formula  symmetry  case  theory  remark  result  experimental value
Mg3Ta4O12F2  P21/c  -  r2SCAN  -  rigidity modulus 87 GPa; Young's modulus 221 GPa  -
LaYbTiN3  C2/c  -  HSE06  -  calculated minimum vertical gap between the valence and conduction bands 1.31 eV  -
Cs2In2Al  Immm  -  r2SCAN+rVV10  -  mass density 4.66 g cm⁻³; energy relative to the most stable decomposition products -4 meV atom⁻¹; cohesion energy 2.35 eV atom⁻¹  -
CsLiSn2  P-1  -  r2SCAN+rVV10  -  bulk modulus B0 15 GPa  -
La2Th2O7  Fd-3m  -  r2SCAN+rVV10  -  formation enthalpy -3.89 eV atom⁻¹  -
Ca7Cu8MgO16  P-4m2  -  HSE06  -  maximum magnetic moment on an individual atom 0.65 μB; saturation magnetization 0.00 T  -
TlRhO2(OH)2  Pm  -  r2SCAN+rVV10  -  bulk modulus B0 111 GPa  -
CaCdF4  P-3m1  -  r2SCAN  -  net magnetic moment μ 0.00 μB/atom  -
pyrite-type MgSe2  Pa-3  -  r2SCAN  -  formation enthalpy -0.99 eV atom⁻¹  -
Cs5Rb10Cu15SbO4(AsO4)9  Cm  -  HSE06  -  calculated band gap 3.24 eV  -
SrMgSbCl  P63mc  -  r2SCAN+rVV10  -  atomic volume 30.9 Å³/atom  -
MgBe2(PO4)2(20-1)  P21/c  -  r2SCAN  -  ionization potential (IP) 7.69 eV  -
Cs2HgSnSe4  P2/c  -  r2SCAN+rVV10  -  formation enthalpy -0.88 eV atom⁻¹  -
ScTaAl2(102)  P4/mmm  -  r2SCAN  -  surface energy σ 1.65 J/m2  -
Zr8Ge8Sb2AsTe5  P4mm  -  r2SCAN  -  mass density 7.36 g cm⁻³; energy relative to the most stable decomposition products 28 meV atom⁻¹; cohesion energy 4.80 eV atom⁻¹; electronic density of states at the Fermi level N(EF) 0.21 per eV per atom  -
K3Ti8Sb6Te4  R-3m  -  r2SCAN+rVV10  -  net magnetic moment μ 0.00 μB/atom  -
ReIr4(120)  I4/m  -  r2SCAN  -  E_vac − EF 4.74 eV  -
RhVO4  Cmcm  -  r2SCAN  -  net magnetic moment μ 0.00 μB/atom  -
NbPd2Pt  Pmn21  -  r2SCAN  -  bulk modulus B0 234 GPa  -
Rb2Si4O9  P63/m  gap: G0W0, wavelength: 193, thickness: 500  G0W0@r2SCAN  -  calculated target G0W0 bandgap for the scissors-shifted spectrum 8.27 eV  -
SrTeO4  Pbcn  -  r2SCAN  -  atomic volume 15.4 Å³/atom  volume = 15.40 Å³/atom (295 K, diffraction)
Cs4Fe5Ge4Si3O24  P-1  element: Fe  r2SCAN  -  ⁵⁷Fe ΔδIS (max − min over sites) 0.40 mm/s; ⁵⁷Fe Mössbauer quadrupole splitting ΔEQ 0.82 mm/s  -
LuBiO2(01-12)  R-3m  -  r2SCAN  on (01−12), next to Lu and O  H2 dissociation barrier starting from the gas-phase molecule at the r2SCAN level 0.6 eV; r²SCAN barrier height ΔE‡ for dissociating adsorbed H2 0.73 eV; H2 dissociation TS energy (r2SCAN) 0.60 eV  -
CrFe2(21-31)  P-3m1  -  r2SCAN  -  E_vac − EF 3.94 eV  -